Task: estimate the r2SCAN result for the Y2NiCu(110) surface (Fm-3m) (no spin).
Answer: surface energy 1.13 J/m2

Task: estimate the PBE result for the Σ5(310) symmetric tilt grain boundary of Ni doped with Zr.
Answer: segregation energy -1.95 eV per solute, embrittling potency -0.920 eV per solute and segregation energy of the least bound solute -1.95 eV

Q: What does PBEsol Born-Oppenheimer dynamics with relativistic knock-on kinematics give for the Al primary knock-on atom in AlN?
A: The least electron energy that displaces is 227 keV.

Q: What does r²SCAN+rVV10, against HSE06's band edges give for a Pb dopant on a Bi site in BiCl3 (bismuth chloride) (Pnma)?
A: The defect's deepest level, from the nearer band edge is 1.04 eV and the dopant's acceptor level above the valence-band top is 1.04 eV.

Task: estimate the r2SCAN result for Y2MgSn2 (P4/mbm).
Answer: volume 26.4 Å³/atom

Task: estimate the PBE result for the CaAuBi(100) surface (F-43m) (another cut).
Answer: surface energy 0.69 J/m2

Q: What does r²SCAN+rVV10 give for the LiAgO2(110) surface (P2_1/c) (remark: perhaps lowered by a distortion)?
A: The surface energy is 1.16 J/m2.

Q: What does r2SCAN give for alpha-silver gallium oxide?
A: The electronic permittivity by r2SCAN is 5.58.

Task: estimate the r2SCAN result for EuRh6Sb4 (P-6m2).
Answer: density 10.37 g/cm³, energy above competing phases -34 meV/atom, cohesive energy 4.72 eV/atom and states at Fermi level 0.66 per eV per atom

Q: What does VASP (PBEsol with hybrid band edges) give for gallium-doped germanium grown at 850 °C with a dopant concentration of 10^20.02 cm⁻³?
A: The log10 of the holes per cm³ is 20.02, the log10 of the compensating charge per cm³ is 13.11, the log10 of the solubility per cm³ is 20.63 and the supersaturation is -0.411 eV.

Task: estimate the PBE result for the CsBa3Si4(001) surface (P2_1/m).
Answer: surface energy 0.08 J/m2

Q: What does r²SCAN+rVV10 give for the YAsSe(001) surface (P4/nmm)?
A: The surface energy is 0.54 J/m2.

Q: What does r²SCAN+rVV10 give for SnRu6Mo12Se24 (P-1)?
A: The volume is 21.1 Å³/atom.

Q: What does r2SCAN give for NbAu2 (P6/mmm)?
A: The net moment is 0.00 μB/atom.

Q: What does r2SCAN give for interstitial H in Y4Co2Ni2Sn (Immm)?
A: The binding energy of one added H atom is 0.78 eV, the volume that one added H atom takes up is 3.2 Å³ and the change of the cell's net moment with one H atom added is 0.19 μB.

Task: estimate the PET-MAD, on a structure that it relaxed and DFT didn't result for the (112) surface of ThCu2Sn2 (P4/nmm).
Answer: adsorption energy of C by a learned potential, which relaxed the structure 2.51 eV

Q: What does r²SCAN+rVV10 give for the Pt3PbH(221) surface (Pm-3m) (remark: perhaps lowered by a distortion)?
A: The surface energy is 0.34 J/m2.

Task: estimate the PBEsol result for Re51Sn (P-6).
Answer: volume 14.6 Å³/atom

Q: What does HSE06 give for Na2PdF4 (P21/c)?
A: The calculated least direct gap is 3.54 eV.

Q: What does HSE06, with the vacuum from r²SCAN give for the Cu4AuSc5O10(51-2) surface (C2/m)?
A: The ionisation energy by HSE06 at the most stable face is 5.45 eV and the electron affinity by HSE06 is 1.96 eV.

Q: What does PBE barriers and bonds in kinetic Monte Carlo give for Pd(100) homoepitaxy under −2% strain at 560 K and a deposition rate of 5 ML/s?
A: The log10 of the islands per cm² is 12.32 and the seed left bare at 1 ML is 4.78 %.

Q: What does r2SCAN give for Heusler Pd2HfIn?
A: The energy of formation is -0.73 eV/atom.

Q: What does our DFT code (PBEsol) give for GaN: GaN with 1 F, 1 O and 2 H added, and 1 Ga and 1 N removed, in charge state −1, structure 14d4e7?
A: The energy from the start is -4.71 eV.

Task: estimate the r2SCAN result for LiCo(CO3)2 (R-3).
Answer: net moment 0.00 μB/atom

Task: estimate the HSE (33% exact exchange) with charged-cell correction result for magnesium-doped GaP with a dopant concentration of 10^17.35 cm⁻³, annealed at 550 °C after growth at 900 °C, an anion share of 0.4 and a hydrogen partial pressure of 10^−1 bar.
Answer: acceptor level 0.0392 eV

Q: What does RPBE give for the ThOs2B2(111) surface (Fddd)?
A: The adsorption energy of whole N2 in RPBE is -0.74 eV.

Task: estimate the HSE06 result for Li2TiMoO6 (R3).
Answer: calculated band gap 3.98 eV

Q: What does PBE give for the BaPd2(10-12) surface (P6/mmm)?
A: The surface energy is 0.83 J/m2.

Q: What does r2SCAN give for ScNiSi3 (Cmmm)?
A: The energy of formation is -0.64 eV/atom.

Task: estimate the r²SCAN+rVV10 result for VPt (P4/mmm).
Answer: volume 14.0 Å³/atom
Measurements on it find a volume of 14.08 Å³/atom (diffraction).

Q: What does PBE give for the (100) surface of Li2MgPt (Fm-3m)?
A: The surface energy is 0.73 J/m2.

Task: estimate the r²SCAN with independent particles and HSE06's gap, where absorption reaches 1 per μm result for delafossite YCuO2 (R-3m) (gap: HSE06, wavelength: 589, thickness: 500) (remark: by direct transitions alone, 0.10 eV above the indirect gap).
Answer: photon energy at which absorption reaches 1 per μm 4.02 eV